Simulation summary

- CdZnTe2 (cadmium zinc telluride) in R3m, biaxially strained by +1% in the (0001) plane: DFT-LDA volume per atom 30.8 Å3/atom
- GeBiSbSe4, atomically thin sheet, isotropic in-plane strain of +2.4%: DFT-LDA (remark: doubtful) vacuum work function 5.95 eV
- LaIn3 intermetallic in Pm-3m: DFT (PBE) lattice constant a 4.794 Å, density 7.283 g/cm3, average distance from each atom to its closest neighbor 3.390 Å [expt.: a = 4.739 Å]
- Sc2AlGaN4 (scandium aluminum gallium nitride) in P3m1, under uniaxial strain of -2.4% in the [1-100] direction: PET-OMat-S (machine-learned potential) energy difference ΔE with respect to the unstrained lattice 4.072 meV atom⁻¹, σ (uniaxial, tension positive) -4.174 GPa
- MgCdSTe in R3m, biaxially strained by +0.5% in the (11-20) plane: CHGNet 0.3.0 (machine-learned potential) volume per atom 29.3 Å3/atom
- AgCuNiSn intermetallic in F-43m: MACE-MPA-0 (machine-learned potential) formation energy per atom 0.07 eV/atom
- InSc3N4 (indium scandium nitride) in P4/mmm: DFT (PBE) volume per atom 11.9 Å3/atom
- WTaSi4 (tungsten tantalum silicide) in Cmme: DFT (PBEsol) DOS within ~0.4 eV of E_F 0.231 states/eV per atom
- C3Si5 in Cmm2: SCAN calculated bandgap energy 0.00 eV
- TiGeO4 in Cmmm, biaxially strained by +0.8% in the (001) plane: PET-OMat-S+D3(BJ) (machine-learned potential) energy difference ΔE with respect to the unstrained lattice 1.433 meV atom⁻¹, mean in-plane normal stress in the tension-positive convention 2.793 GPa
- ε-titanium hydride in I4/mmm: LAK ρλ product along [001] 15.73 10⁻¹⁶ Ω m², energy relative to the fluorite phase -4.33 meV atom⁻¹
- Ga2AlAs2Sb in I-4m2, biaxially strained by +1% in the (001) plane: DFT (PBE) volume per atom 26.0 Å3/atom
- Pb4SSe3 in P-6m2: SCAN volume per atom 34.7 Å3/atom
- WMoTe4 (tungsten molybdenum telluride) in Pmmn, under uniaxial strain of -0.75% in the [001] direction: rVV10 (remark: doubtful) conduction-band effective mass 0.52 mₑ
- TiNbS4 (titanium niobium sulfide) in I41/a: PET-OMat-S (machine-learned potential) (remark: without LO-TO splitting) highest-frequency Γ mode without LO–TO splitting 399 cm^-1
- NiSi2 in Fm-3m, -0.75% biaxial strain in the (001) plane: DFT (r2SCAN) DOS within ~0.2 eV of E_F 0.269 states/eV per atom, Fermi-surface average of v_F 6.699 10⁵ m/s, energy difference ΔE with respect to the unstrained lattice 0.808 meV atom⁻¹, mean in-plane normal stress in the tension-positive convention -1.186 GPa
- β-quartz silica, under uniaxial strain of -2.4% in the [1-100] direction: HSE06@PBE calculated bandgap energy 7.43 eV [expt.: unstrained SiO2 (quartz, P3121): band gap = 9.0 eV (approximate)]
- ReMoTe4 (rhenium molybdenum telluride), atomically thin sheet: DFT (r2SCAN) DOS within ~0.2 eV of E_F 0.334 states/eV per atom
- Sc5SbSe4Te5 in Cm: MACE-MPA-0 (machine-learned potential) polycrystalline shear modulus in the Voigt-Reuss-Hill approximation 11.05 GPa, E_VRH 27.14 GPa
- Ga8Te3Se3S2 in Pm, shear strain of +4.5% between the [100] and [010] directions: HSE06@PBE calculated minimum vertical band gap 1.125 eV
- beta-cadmium diphosphide in P43212: HSE06@PBE calculated bandgap energy 2.16 eV [expt.: band gap = 2.02 eV (single crystal, 293 K)]
- WMoO6 (tungsten molybdenum oxide) in Cmcm, biaxially strained by -4.5% in the (001) plane: DFT-LDA volume per atom 12.6 Å3/atom
- Ca (calcium) in I4/mmm: DFT (PBEsol) DOS within ~0.2 eV of E_F 1.417 states/eV per atom, Fermi-surface average of v_F 3.046 10⁵ m/s
- cubic ScLaO3: DFT (r2SCAN) volume per atom 13.3 Å3/atom [expt.: ScLaO3 (Pnma): volume = 13.31 Å³/atom (diffraction)]
- GaBN2 in P-6m2: rev-vdW-DF2 calculated bandgap energy 1.34 eV
- Mo (molybdenum): r²SCAN+D3(BJ) calculated bandgap energy 0.00 eV [expt.: band gap = 0 eV (a metal, no gap)]
- Mg3Hf2O7 (magnesium hafnium oxide) in Cmc21: MACE-MPA-0 (machine-learned potential) volume per atom 11.6 Å3/atom
- FeTaO4 in F222: DFT (r2SCAN) calculated bandgap energy 2.03 eV
- CoPtNi2Si4 in Pm, +1.2% biaxial strain in the (001) plane: DFT (r2SCAN) longest Co–neighbour distance in the first coordination sphere 2.799 Å, out-of-plane strain ε_⊥ for the (001) orientation -1.021 %
- HfZrCN in Pm, under uniaxial strain of +2% in the [010] direction: DFT (PBEsol) DOS within ~0.4 eV of E_F 0.241 states/eV per atom, energy difference ΔE with respect to the unstrained lattice 6.319 meV atom⁻¹, σ (uniaxial, tension positive) 8.556 GPa
- Pt2AuSn intermetallic in Fm-3m, in the Ni2AuSn lattice: DFT (PBE) DOS within ~0.2 eV of E_F 0.349 states/eV per atom, Fermi-surface average of v_F 10.46 10⁵ m/s
- Ta2Si4CGe5 in P3m1: DFT (PBEsol) (remark: doubtful: it includes the strain energy of another functional's geometry) formation energy per atom 0.43 eV/atom